Computed values

compound & space group & system & method & remark & result & expt. \\
\hline
Th2Se3 & Pnma & (101) surface & r2SCAN & - & surface formation energy 0.6 J m-2 & - \\
hexagonal TiPo & P6$_{3}$/mmc & spin polarization neglected & r2SCAN & - & ΔH$_{f}$ -0.2 eV/atom & - \\
cubic Sc$_{3}$YO$_{6}$ & Ia-3 & - & SCAN & - & ΔH$_{f}$ -3.9 eV/atom & - \\
Cu16Zn8Sn7WS32 & I-4 & - & r2SCAN & - & shear modulus μ 32 GPa; Young's modulus of elasticity 84 GPa & - \\
monoclinic Sn$_{2}$Mn$_{3}$Cu$_{3}$Li$_{4}$O$_{16}$ & Cm & - & r2SCAN & the magnetic order is undecided & largest site-resolved magnetic moment 2.49 μ_B; magnetic polarization J 0.26 T; spin polarization ratio at the Fermi energy (absolute value) 23 %; min(E$_{non}$-FM) − E$_{FM}$ -23 meV per magnetic atom & - \\
orthorhombic PbAg$_{2}$Se$_{2}$S & Cmc2$_{1}$ & - & r2SCAN+rVV10 & - & density 6.25 g/cm³; decomposition energy (negative if stable) 164 meV/atom; E$_{coh}$ per atom 3.12 eV/atom & - \\
trigonal GaSiO$_{3}$ & P-31m & - & r2SCAN & - & bulk modulus B$_{0}$ 158 GPa & - \\
(001)-oriented monoclinic HfSmF$_{7}$ surface & P2$_{1}$ & - & r2SCAN & - & CO adsorption energy E$_{ads}$ from the exchange-correlation functional used in this trial -0.353 eV; adsorbate bond length d(CO) 1.121 Å & - \\
(1-11)-oriented triclinic Cr$_{12}$GaBa$_{17}$S$_{36}$ surface & P1 & - & r2SCAN & may be polar & surface formation energy 0.6 J m-2 & - \\
tetragonal Al$_{4}$Sr & I4/mmm & N$_{\mathrm{i}}$ & r2SCAN & - & total magnetic moment of the cell with one extra N atom relative to the pristine cell 0.00 μ_B & - \\
(210)-oriented monoclinic ordered CuBSe$_{1.5}$S$_{0.5}$ surface & C2 & - & r2SCAN & - & surface formation energy 0.4 J m-2 & - \\
rhombohedral Ti$_{2}$B & R-3m & - & r2SCAN & - & net magnetic moment μ 0.0 μ_B/atom & - \\
Ni3Si4 & C2/m & slab: large & r2SCAN & - & r²SCAN adsorption energy difference ΔE_N* − ΔE_O* 0.562 eV & - \\
orthorhombic SnHfO$_{4}$ & Cmmm & - & r2SCAN & - & high-frequency relative permittivity 4.18; frequency of the lowest-lying optic mode at the zone centre 121 cm-1; ω$_{max}$(Γ) with LO–TO splitting 778 cm-1 & - \\
Lu2Ir3B6 & Cmmm & - & r2SCAN & - & shear modulus μ 141 GPa; Young's modulus of elasticity 355 GPa & - \\
cubic SnTi$_{3}$C & Pm-3m & - & r2SCAN & - & average volume per atom 15 Å³/atom & - \\
orthorhombic perovskite ZrPbO$_{3}$ & Pbam & Si$_{\mathrm{i}}$ & r2SCAN & - & relaxation volume Ω$_{rel}$ of an interstitial silicon atom 25.3 Å³; total magnetic moment of the cell with one extra Si atom relative to the pristine cell 0.00 μ_B & - \\
monoclinic BiErCl$_{6}$ & C2 & - & HSE06 & 4f levels left out & computed band-gap energy 5.0 eV & - \\
rhombohedral BiLa$_{3}$O$_{6}$ & R-3 & P$_{\mathrm{i}}$ & r2SCAN, against HSE06's band edges & - & donor transition level below the conduction band minimum 1.99 eV; acceptor ionisation energy (E$_{A}$ − E$_{V}$) 1.88 eV; ionization energy of the deepest defect level, measured from the nearer band edge 1.88 eV & - \\
Ag16Zn8GeSi7Se32 & I-4 & - & r2SCANh & - & bandgap calculated with spin–orbit coupling (SOC) 1.86 eV; density 5.41 g/cm³; decomposition energy (negative if stable) 0 meV/atom & - \\
Ti3Cu4Al2 & P63/mcm & - & r2SCAN & - & density 5.87 g/cm³; decomposition energy (negative if stable) 83 meV/atom; E$_{coh}$ per atom 4.33 eV/atom; DOS(E$_{F}$) 0.62 per eV per atom & - \\
(112)-oriented orthorhombic NiTaGe surface & Pnma & spin polarization neglected & r2SCAN & - & workfunction 4.8 eV & - \\
(211)-oriented CsCl-type CdLu surface & - & - & r2SCAN & - & workfunction 3.5 eV & - \\
monoclinic Ni$_{3}$P$_{2}$ & C2/m & - & RPBE & - & C adsorption energy (RPBE) 3.177 eV; RPBE adsorption energy of CH$_{3}$ 0.71 eV; RPBE adsorption energy difference ΔE_C − ΔE_CH$_{3}$ 2.47 eV & - \\
cubic Cs$_{2}$NiFeC$_{6}$N$_{6}$ & Fm-3m & - & r2SCAN+rVV10 & - & density 3.39 g/cm³; decomposition energy (negative if stable) 18 meV/atom; E$_{coh}$ per atom 5.62 eV/atom & - \\
triclinic Ga$_{4}$Sr$_{3}$O$_{9}$ & P-1 & - & G₀W₀@r2SCAN & - & computed G₀W₀ quasiparticle band gap 5.56 eV & - \\
orthorhombic Tm$_{2}$BaTe$_{4}$ & Pnma & - & r2SCAN & - & average volume per atom 35 Å³/atom & volume 34.16 Å³/atom (diffraction) \\
HeW44Mo20 & Cm & no spin & r2SCAN & - & average volume per atom 16 Å³/atom & - \\
tetragonal RuReTi$_{2}$ & P4/mmm & - & r2SCAN & - & density 10.81 g/cm³; decomposition energy (negative if stable) 20 meV/atom; E$_{coh}$ per atom 6.44 eV/atom; DOS(E$_{F}$) 0.74 per eV per atom & - \\
(010)-oriented monoclinic Hf$_{2}$Se$_{3}$ surface & Cc & - & r2SCAN & - & workfunction 4.3 eV & - \\
(110)-oriented orthorhombic TiPt$_{2}$Si surface & Pnma & slab: large & RPBE & - & Cl adsorption energy (RPBE) -1.27 eV & - \\
(0001)-oriented trigonal CaSiTeO$_{6}$ surface & P312 & - & r2SCAN & - & VBM depth below vacuum 4.8 eV & - \\